Computed values

## Nb2SC [Imm2]
DFT (r2SCAN) results
electronic density of states at the Fermi level N(EF): 0.148 states/eV per atom

## NbWSe4 [P-6m2], biaxial ε∥ = -3.6%, (0001) plane
PBE+D3(BJ) results
remark: without LO-TO splitting
top zone-centre optical mode: 332 cm⁻¹

## anti-K2NiF4-type Ca4As2O
DFT (LDA) results
E_form: -2.00 eV atom⁻¹

## LaYP2 [P4/mmm]
DFT (PBEsol) results
density of states within about 0.2 eV of the Fermi energy: 0.106 states/eV per atom

## Sb2S2Te [I4/mmm]
PBE+D3 results
remark: doubtful
density of states within about 0.2 eV of the Fermi energy: 0.129 states/eV per atom

## ordered ZrSi0.5Ge0.5 [Pmn2_1]
DFT (LDA) results
V/N: 17.4 A^3/atom

## HfN (hafnium(III) nitride) [P6_3/mmc]
DFT (PBE) results
V/N: 11.7 A^3/atom
measured: HfN (Fm-3m): volume = 11.53 Å³/atom (diffraction)

## CdSnAs2 (cadmium tin diarsenide) [P3m1], under an applied pressure of 3 GPa
DFT (PBE) results
calculated band-gap energy: 0.00 eV
measured: CdSnAs2 (chalcopyrite, I-42d) at ambient pressure: band gap = 0.26 eV

## ZrPtSe4 [P2/m], +2.25% shear deformation between [001] and [010]
PBE+D3(BJ) results
frequency of the lowest Γ-point optical mode (negative values denote imaginary frequencies): -114.3 cm⁻¹

## GaSe (gallium monoselenide) [P6_3/mmc]
PBE+D3(BJ) results
E_form: -0.30 eV atom⁻¹
measured: GaSe (phase not stated): formation enthalpy = -35 kcal/mol (298 K, combustion calorimetry)

## ordered Si0.5Ge0.5 [P6_3/mmc]
DFT (LDA) results
V/N: 17.2 A^3/atom

## ordered K0.5Li0.5TaO3 [R3m]
LAK results
remark: doubtful
hole effective mass mh* harmonically averaged over directions: 1.992 mₑ

## ZnWF6 [R-3], lattice fixed to that of MnWF6
DFT (PBE) results
calculated band-gap energy: 0.00 eV

## Zn2Sc3AlO8 [R-3m]
PBEsol+U results
hole effective mass mh* harmonically averaged over directions: 0.953 mₑ

## SbBa3N [P63/mmc], on the lattice of LiBa3N
MS2 results
calculated min. direct gap: 0.923 eV

## Cr3NiPb4 [P-3m1]
DFT (r2SCAN) results
E_form: 0.32 eV atom⁻¹

## alpha-aluminium trifluoride [R-3c], under an applied pressure of 2 GPa
PET-OMAD-S+D3(BJ) (machine-learned potential) results
V/N: 10.2 A^3/atom
measured: AlF3 (R-3c) at ambient pressure: volume = 10.92 Å³/atom (diffraction)

## Ni3Al2Sb2 [Cm]
DFT (PBE) results
V/N: 16.3 A^3/atom

## AlB5N3P3 [C2]
PET-OMat-S+D3(BJ) (machine-learned potential) results
V/N: 14.6 A^3/atom

## ScTi2V [Pmm2]
DFT (PBE) results
density of states within about 0.2 eV of the Fermi energy: 1.267 states/eV per atom
average vF: 1.967 10⁵ m/s

## GeTi3C3Sn [Pmmm]
DFT (LDA) results
remark: doubtful: it includes the strain energy of another functional's geometry
E_form: 0.13 eV atom⁻¹

## ZrWC2 [Pmm2], -3% strain applied along the [001] axis
DFT (PBE) results
density of states within about 0.2 eV of the Fermi energy: 0.738 states/eV per atom
average vF: 2.996 10⁵ m/s
E_strain: 13.23 meV/atom
uniaxial stress σ (positive in tension): -11.76 GPa

## Cu5Zn [P-3m1], biaxial ε∥ = -2.4%, (11-20) plane
MACE-MPA-0 (machine-learned potential) results
V/N: 12.1 A^3/atom

## TiMoN2 [P-3m1], under an applied pressure of 15 GPa
PW91 results
calculated band-gap energy: 0.00 eV